We ran r²SCAN on Mo1 Ti5 [Cmmm] and found that its lowest optical phonon at the zone centre (negative if imaginary) is 96.46 cm⁻¹.
We ran MS1 on N2 W1 [Fd3̄m] ((001) plane strained biaxially by +3.6%, remaining dimensions unchanged) and found that its energy relative to the unstrained cell is 51.10 meV/atom and its mean in-plane stress, positive in tension is 8.590 GPa.
When Ca2 O8 Zr3 [C2/m] is calculated with HSE, the electron effective mass is 1.05 m_e.
When Li2BaSe2 [I4/mmm] is calculated with SCAN+rVV10 (remark: doubtful), the electron effective mass is 0.49 m_e.
When Mg1 S1 [P4₂/mnm] is calculated with WC, the theoretical band gap is 3.24 eV.
We ran PET-OMat-S (machine-learned potential) on LaIrGe [P-6m2] and found that its elastic constant C44 is 12.39 GPa and its Poisson's ratio (Hill average) is 0.460.
When Ag1 Ti1 [P3̄m1] (superlattice, 4/4 stacking) is calculated with r²SCAN, the resistivity at 300 K is 43.2 μΩ cm.
As measured, Al2O3 (corundum, R-3c) has a highest zone-centre phonon of 751 cm⁻¹ (ceramic, Raman backscattering). We ran r²SCAN on θ-Al₂O₃ [C2/m] (remark: without LO-TO splitting) and found that its highest zone-center phonon is 848 cm-1.
When ordered Cs₀.₅Rb₀.₅Ga₀.₅In₀.₅O₂ [P2/m] is calculated with SevenNet-0 (machine-learned potential), the lowest optical phonon at the zone centre (negative if imaginary) is -57.21 cm⁻¹.
When O4 Sb1 Sc1 [Cmmm] (under uniaxial strain of -1.6% in the [010] direction) is calculated with PET-OMat-S+D3(BJ) (machine-learned potential), the volume is 11.9 Å³/atom.
When PbHg3Se2Te2 [Cm] is calculated with GGA-PBEsol, the density is 8.020 g/cm³, the mean distance to the nearest neighbour is 2.707 Å, the lattice constant a is 16.55 Å, the lattice constant b is 4.416 Å, the lattice constant c is 7.866 Å and the β of the conventional cell is 118.3 °.
We ran GAM on Al1 In5 P4 Sb2 [P3m1] (under uniaxial strain of -0.75% in the [11̄00] direction) and found that its volume is 28.8 Å³/atom.
When Bi1 Hg1 La1 O1 [P4/nmm] is calculated with GGA-PBEsol, the density of states within about 0.2 eV of the Fermi level is 0.224 states/eV per atom, the elastic constant C11 is 102.2 GPa, the elastic constant C12 is 52.82 GPa, the elastic constant C13 is 41.51 GPa, the elastic constant C33 is 49.33 GPa and the elastic constant C44 is -8.29 GPa.
We ran rMS-RPBEl on Ga4 Mn1 [Im3̄m] (at 8 GPa) and found that its volume is 16.0 Å³/atom.
We ran r²SCAN on Ag2 Cl1 Cs3 [P4/mmm] (remark: without LO-TO splitting) and found that its highest zone-center phonon is 110 cm-1.
When In2Al3PAs4 [I-4m2] (+1.2% shear strain between [001] and [100]) is calculated with r²SCAN, the lowest optical phonon at the zone centre (negative if imaginary) is 50.76 cm⁻¹, the mean electronic relative permittivity is 9.269 and the long-wavelength refractive index (mean over directions) is 3.045.